Simulation summary

| compound | symmetry | theory | result | observed |
|---|---|---|---|---|
| C9H11N3O2 | Cc | r2SCAN+rVV10 | nearest neighbours (H–O) 0.98 Å; nearest neighbours (H–N) 1.01 Å; nearest neighbours (C–H) 1.08 Å; nearest neighbours (C–N) 1.28 Å; nearest neighbours (C–C) 1.39 Å | - |
| CaVF5 | P21/c | HSE06 | sizes of the largest moments within atomic spheres (V) 1.50 μB | - |
| ScPt2Si2 (scandium platinum silicide) | P4/nmm | r2SCAN | elastic constant (C11) 215 GPa; elastic constant (C12) 129 GPa; elastic constant (C13) 169 GPa; elastic constant (C33) 254 GPa; elastic constant (C44) 57.1 GPa; elastic constant (C66) 75.3 GPa | - |
| Y3ScO (yttrium scandium oxide) | Pm-3m | r2SCAN | nearest neighbours (Y–O) 2.45 Å; nearest neighbours (Y–Sc) 3.46 Å | - |
| Y3Mg3RhCuAu | P-6 | r2SCAN | volume 21.5 Å³ per atom | - |
| RbLi2TlBr6 (rubidium lithium thallium bromide) | R3 | r2SCAN+rVV10 | nearest neighbours (Li–Br) 2.65 Å; nearest neighbours (Tl–Br) 2.78 Å; nearest neighbours (Rb–Br) 3.23 Å | - |
| orthorhombic ZnSb | - | r2SCAN | shear modulus 35.1 GPa; Young's modulus 87.0 GPa; Poisson ratio 0.24; density 6.36 g/cm³; hydrostatic bulk modulus 55.4 GPa; universal anisotropy index 0.29 | shear modulus = 32.2 GPa (at 300 K, from ultrasonic elastic constants), Young's modulus = 80.6 GPa (single crystal, 300 K, Hill average of ultrasonic elastic constants), Poisson's ratio = 0.253 (single crystal, 300 K, Hill average of ultrasonic elastic constants), density = 6.41 g/cm³ (orthorhombic, specific gravity), bulk modulus = 54.8 GPa (roughly, at 300 K, from ultrasonic elastic constants) |
| Ca5GeSb2 | Pnma | r2SCAN+rVV10 | electron mass (along b) 0.59 m_e; electron mass (along a) 0.82 m_e; electron mass (along c) 1.3 m_e | - |
| Sr3Ga2Al3 intermetallic | P63/mmc | r2SCAN | quadrupole coupling size (Al) 2.48 MHz; highest NQR line (Al) 0.685 MHz | - |
| La3Ir4Zn7 intermetallic | C2/m | r2SCAN | interband ε2 (0.5 eV) 75; interband ε2 (0.75 eV) 54; interband ε2 (1 eV) 46; interband ε2 (1.25 eV) 36; interband ε2 (1.5 eV) 26; interband ε2 (2 eV) 24 | - |
| Cs2Hg2UBr6 (cesium mercury uranium bromide) | C2/m | r2SCAN+rVV10 | mean electron mass 24.00 electron masses | - |
| Li2AuIn | F-43m | r2SCAN | states at the Fermi level 0.29 per eV per atom | - |
| MnPtCuGa | F-43m | r2SCAN | bulk modulus 156 GPa | - |
| NbMn4Sn | F-43m | r2SCAN | shear modulus 63.9 GPa; Young's modulus 154 GPa; Poisson ratio 0.21; density 8.16 g/cm³; hydrostatic bulk modulus 88.0 GPa; universal anisotropy index 0.09 | - |
| SrAg3Ge (strontium silver germanide) | P4/nmm | r2SCAN | states at the Fermi level per eV per atom of its element (Sr 4d) 0.60; states at the Fermi level per eV per atom of its element (Ag 4d) 0.039; states at the Fermi level per eV per atom of its element (Ge 4s) 0.081; states at the Fermi level per eV per atom of its element (Ge 4p) 0.26 | - |
| KC2O2N5 | P-1 | r2SCAN | energy above hull 669 meV/atom; cohesive energy 4.59 eV/atom; density 2.11 g/cm³ | - |
| BiGaCr2S6 (bismuth gallium chromium sulfide) | P21/m | r2SCAN | electron density of states mass 5.0 m_e; effective density of conduction states at 300 K 2.8e+20 per cm³; distance to the next conduction band of its spin 0.00 eV; hole mass 1.8 m_e; hole density of states mass 1.3 m_e; effective density of valence states at 300 K 3.8e+19 per cm³ | - |
| CaAl2Te4 | P4/nbm | r2SCAN+rVV10 | elastic constant (C11) 40.8 GPa; elastic constant (C12) 27.7 GPa; elastic constant (C13) 16.6 GPa; elastic constant (C33) 86.5 GPa; elastic constant (C44) 20.2 GPa; elastic constant (C66) 20.1 GPa | - |
| YbPd2Sn intermetallic | Fm-3m | r2SCAN | bulk modulus 111 GPa | - |
| Pd5Cu2In intermetallic | I4/mmm | r2SCAN | shear modulus 46.1 GPa; Young's modulus 126 GPa; Poisson ratio 0.37; density 10.9 g/cm³; hydrostatic bulk modulus 164 GPa; universal anisotropy index 4.3 | - |
| Sr2AuZnSn2 | P-6m2 | r2SCAN | electrons per atom (filled shells, Sn 5p) 3.9; band centre from the Fermi level (filled shells, Sn 5p) -1.66 eV | - |
| CsRb2TcBr8 (cesium rubidium technetium bromide) | P2/m | r2SCAN+rVV10 | field gradient Vzz (Cs) 4.59 ×10²¹ V/m²; field gradient's asymmetry (Cs) 0.09; quadrupole coupling size (Cs) 0.381 MHz; highest NQR line (Cs) 0.082 MHz; field gradient Vzz (Rb) -2.61 ×10²¹ V/m²; field gradient's asymmetry (Rb) 0.21 | - |
| SrLa2Pt | R-3m | r2SCAN | magnetisation 0.033 T; spin polarisation at Fermi level 21 % | - |
| Fe4Co intermetallic | R-3m | r2SCAN | energy of formation -0.10 eV per atom | - |
| MgAl3 | P63/mmc | r2SCAN | states at the Fermi level 0.39 per eV per atom | - |
| WNi2Pt6 | C2/m | r2SCAN | electrons per atom (filled shells, W 5d) 4.8; band centre from the Fermi level (filled shells, W 5d) -3.98 eV; electrons per atom (filled shells, Ni 3d) 8.8; band centre from the Fermi level (filled shells, Ni 3d) -1.62 eV; electrons per atom (filled shells, Pt 5d) 8.9; band centre from the Fermi level (filled shells, Pt 5d) -3.93 eV | - |
| Sc3Al intermetallic | Pm-3m | r2SCAN | wavelength (dip in reflectance) 400 nm; reflectance (dip in reflectance) 38 % | - |
| AgTe2 (silver telluride) | Pnnm | r2SCAN+rVV10 | nearest neighbours (Te–Te) 2.71 Å; nearest neighbours (Ag–Te) 2.91 Å | - |
| Sr3MgAl8 intermetallic | R3m | r2SCAN | permittivity at 633 nm (ε1) -9.1; permittivity at 633 nm (ε2) 19 | - |
| Pb2Ge(SeO3)4 | P21/c | r2SCAN shifted to the HSE06 gap | refractive index at 589 nm (along b) 2.03; refractive index at 589 nm (at 32° from c) 2.04; refractive index at 589 nm (at 39° from a) 2.09 | - |
| Y2Ru2CP2 | C2/m | r2SCAN | colour CIELAB (L*) 75; colour CIELAB (a*) 0.00; colour CIELAB (b*) 4; colour CIELAB (C*) 4 | - |
| La4AgSnO | Cmcm | r2SCAN | mean Bader basin volume (La) 26.1 Å³; mean Bader basin volume (Ag) 39.1 Å³; mean Bader basin volume (Sn) 45.7 Å³; mean Bader basin volume (O) 13.7 Å³ | - |